Calculated properties

According to PET-OMat-S (machine-learned potential), Sr2H3Br (space group P-3m1, no. 164) has an energy of formation of -1.02 eV/atom.
At the r2SCAN level, BaYCuS3 (space group Cmcm) (+2.25% shear strain between [001] and [010]) shows an energy relative to the unstrained cell of 0.459 meV/atom and a shear stress of 0.286 GPa.
At the PBEsol level, Mo4CoNb (space group Cmm2, no. 35) (+2.4% biaxial strain in the (001) plane) shows a volume of 15.1 Å³/atom.
According to HISS, Y3C (space group Immm) (remark: without LO-TO splitting) has a top optical phonon of 395 cm-1.
According to MACE-MPA-0 (machine-learned potential), TiAl2CaO6 (space group R3, no. 146) has a shear modulus (Hill average) of 86.09 GPa, a Young's modulus (Hill average) of 221.5 GPa, an elastic constant C11 of 339.2 GPa, an elastic constant C12 of 151.9 GPa, an elastic constant C13 of 81.47 GPa and an elastic constant C33 of 274.7 GPa.
According to HSE12s, Rh2SrP2 (space group P3_221, no. 154) has a theoretical smallest direct gap of 0.591 eV.
At the SOGGA level, Hg2GeSiAs4 (space group I-4, no. 82) (-2% uniaxial strain along [001]) shows an energy relative to the unstrained cell of 1.457 meV/atom and a uniaxial stress, positive in tension of -0.912 GPa.
At the PBEsol level, AgCa3 (space group P-6m2, no. 187) shows a volume of 34.3 Å³/atom.
According to HSE06, CaGeP2 (space group I-42d, no. 122) has a theoretical band gap of 1.55 eV.
According to PBEsol, WZrCrN3 (space group P3m1, no. 156) (remark: without LO-TO splitting) has a top optical phonon of 647 cm-1.
At the PBEsol level, FeMn (space group P-6m2, no. 187) shows a theoretical band gap of 0.00 eV.
At the HSE06 level, InBNP (space group P3m1, no. 156) shows a theoretical band gap of 0.72 eV.
According to LDA, SrGe (space group P2_1/m, no. 11) has a density of states within about 0.4 eV of the Fermi level of 0.424 states/eV per atom.
According to HISS, RuPtGaAl (space group F-43m) has a density of states within about 0.2 eV of the Fermi level of 0.214 states/eV per atom, a mean Fermi velocity of 5.203 10⁵ m/s, a shear modulus (Hill average) of 102.0 GPa, a Young's modulus (Hill average) of 267.5 GPa, an elastic constant C11 of 352.1 GPa and an elastic constant C12 of 177.4 GPa.
According to LDA, zincblende ZnS (space group F-43m, no. 216) has a volume of 18.6 Å³/atom. As measured, it has a volume of 19.78 Å³/atom (diffraction).
At the MACE-MPA-0 (machine-learned potential) level, YInTe2 (space group R3m, no. 160) shows a shear modulus (Hill average) of 17.21 GPa, a Young's modulus (Hill average) of 42.40 GPa, an elastic constant C11 of 50.61 GPa, an elastic constant C12 of 15.28 GPa, an elastic constant C13 of 13.42 GPa and an elastic constant C33 of 51.82 GPa.
According to HSE06, Zn6HgSe3Te4 (space group R3m) (on the lattice of Cd6HgSe3Te4) has a theoretical band gap of 0.31 eV.
At the r2SCAN+D3(BJ) level, AsTeS2 (space group P1) shows a hole mass (harmonic mean over directions) of 0.577 m_e, a shear modulus (Hill average) of 4.64 GPa, a Young's modulus (Hill average) of 11.72 GPa, a Poisson's ratio (Hill average) of 0.263 and a longitudinal speed of sound in a polycrystal of 1.956 km/s.
At the PBEsol level, Ga2AgAu2Sc (space group P-3m1, no. 164) (on the lattice of YAu2AgGa2) shows a density of states within about 0.2 eV of the Fermi level of 0.496 states/eV per atom, a Drude plasma energy (mean over directions) of 5.572 eV, a Drude plasma energy (in the basal plane) of 5.525 eV, a Drude plasma energy (along c) of 5.665 eV, a resistivity times mean free path, ρλ (mean over directions) of 11.01 10⁻¹⁶ Ω m² and a resistivity times mean free path, ρλ (in the basal plane) of 10.89 10⁻¹⁶ Ω m².
According to r2SCAN+rVV10, GeO (space group Imm2) (at 1 GPa) has a volume of 18.3 Å³/atom.
According to vdW-DF2, Bi2Sr2RbK (space group P4mm, no. 99) has a volume of 49.2 Å³/atom.
At the r2SCAN level, AlCsSe2 (space group Ama2, no. 40) shows a mean electronic relative permittivity of 3.316 and a long-wavelength refractive index (mean over directions) of 1.821.
At the SevenNet-0 (machine-learned potential) level, NbPt2Al (space group P4/mmm) (remark: without LO-TO splitting) shows a top optical phonon of 211 cm-1.
At the PET-OMat-S (machine-learned potential) level, ZnNiLu2 (space group Fm-3m, no. 225) shows an energy of formation of -0.40 eV/atom.
According to MACE-MPA-0 (machine-learned potential), InNiTi (space group P-62m, no. 189) has a bulk modulus of 129 GPa.
According to HSE06, Ba2CdB2O6 (space group C2/m) (+3% uniaxial strain along [010]) has a theoretical smallest direct gap of 5.077 eV.
According to HSE06, LuScGe2O7 (space group C2) has a theoretical smallest direct gap of 5.970 eV.
At the SevenNet-0 (machine-learned potential) level, BaIrH6 (space group R-3m) shows a volume of 12.8 Å³/atom.
At the r2SCAN level, Pt4Si3Ge (space group R3m, no. 160) shows a volume of 15.2 Å³/atom.
According to r2SCAN, Zr6N (space group P-31m) has an energy of formation of -0.59 eV/atom.
According to GAM, D1a WNi4 has a volume of 11.6 Å³/atom. When WNi4 (I4/m) is measured, the volume is 11.67 Å³/atom (diffraction).
According to r2SCAN+D3(BJ)-ATM, Cs2KMoF6 (space group Fm-3m) has a theoretical band gap of 3.05 eV.